PdTl2F6 in P-3m1, no. 164 by HSE => calculated energy band gap 2.88 eV
HfSTe in F-43m, no. 216 by HSE => calculated energy band gap 0.34 eV
Eu2SiN2O2 in P-3m1, no. 164, pressure: 2 GPa by r²SCAN (remark: doubtful: the gap is so narrow that the bands may be crossed or inverted) => calculated energy band gap 0.13 eV
TaNbZr2Ti4As4 in Amm2, no. 38 by HSE => calculated energy band gap 0.00 eV
Cu3AsSe4 in P-43m, -1% uniaxial strain along [001] by HSE => calculated energy band gap 0.00 eV [measured: unstrained Cu3AsSe4 (I-42m): band gap 0.88 eV (298 K)]
Ga5N3P2 in R3m by HSE => calculated energy band gap 0.00 eV
PdCo3SiGe3 in Cm, -2.4% biaxial strain in the (100) plane, other dimensions held by HSE => calculated energy band gap 0.00 eV
YZnSn in P63/mmc, no. 194, +1% (0001) biaxial strain by HSE => calculated energy band gap 0.00 eV
Fr9SbAs2 in Immm, no. 71 by HISS => calculated energy band gap 0.49 eV
CuInGaTe4 in P222, no. 16 by HSE => calculated energy band gap 0.00 eV
NiTe2 in R-3m, no. 166 by HSE => calculated energy band gap 0.00 eV [measured: NiTe2 (P-3m1): band gap 0 eV (a metal, no gap)]
Na2H4InO4Cl in P4/nmm, no. 129 by HSE => calculated energy band gap 5.21 eV
SC16 GaAs by CAM-B3LYP => calculated energy band gap 2.06 eV [measured: GaAs (F-43m): band gap 1.4 eV (300 K)]
AlS2 in P-1, on the lattice of GaS2 by DSH => calculated energy band gap 3.23 eV
Co6N in P-31m, no. 162 by GGA-PBEsol => calculated energy band gap 0.00 eV
Sc2MnCuAl4 in Amm2, no. 38 by v2-sregTM => calculated energy band gap 0.00 eV